First-principles data

CsNa<sub>2</sub>As (space group R-3m, #166) by HSEsol => volume per atom 33 Å^3/atom
C<sub>6</sub>H<sub>8</sub>N<sub>3</sub>O<sub>5</sub>Re (space group P-1, #2), under 2 GPa by rVV10 => volume per atom 9 Å^3/atom [expt.: C6H8N3O5Re (P-1) at ambient pressure: volume = 10.56 Å³/atom (292 K, diffraction)]
Sr<sub>3</sub>CaAu<sub>6</sub>Ag<sub>2</sub> (space group F222, #22), under 1 GPa by CHGNet 0.3.0 (machine-learned potential) => volume per atom 25 Å^3/atom
Pb<sub>3</sub>Mg<sub>2</sub>S<sub>5</sub> (space group C2/m, #12) by DFT (PBEsol) => volume per atom 23 Å^3/atom
SrScAg<sub>2</sub>Ga<sub>2</sub> (space group P-3m1, #164) by DFT (PBEsol) => volume per atom 21 Å^3/atom
PSeCl (space group P2<sub>1</sub>/m, #11) by vdW-DF2 => volume per atom 26 Å^3/atom
M-Nb<sub>2</sub>O<sub>5</sub>, +1% [110] uniaxial strain by DFT (r2SCAN) => volume per atom 14 Å^3/atom [expt.: unstrained Nb2O5 (I4/mmm): volume = 14.29 Å³/atom (diffraction)]
Ti<sub>2</sub>AuAl (space group I4/mmm, #139) by SCAN+rVV10 => volume per atom 16 Å^3/atom
Cu<sub>2</sub>ZnSiS<sub>2</sub>Se<sub>2</sub> (space group Fmm2, #42), under 12 GPa by MACE-MPA-0 (machine-learned potential) => volume per atom 18 Å^3/atom
Nb<sub>10</sub>Pb<sub>7</sub> (space group P-31m, #162) by PET-MAD-S 1.6 (machine-learned potential) => volume per atom 21 Å^3/atom
Y3RhAgPdGa3 (space group P-6), -0.75% uniaxial strain along [11-20] by CHGNet 0.3.0 (machine-learned potential) => volume per atom 20 Å^3/atom
SnBiSe<sub>3</sub> (space group R-3, #148), +0.8% isotropic strain within the (0001) plane by rev-vdW-DF2 => volume per atom 30 Å^3/atom